formula, space group, system, functional, average volume per atom [Å³/atom], measured
SrCs2I3Cl, Immm, -, GGA-PBEsol, 48.5, -
A15 PtTi3, -, 4.5 GPa, r²SCAN, 15.4, PtTi3 (Pm-3n) at ambient pressure: volume 15.91 Å³/atom (diffraction)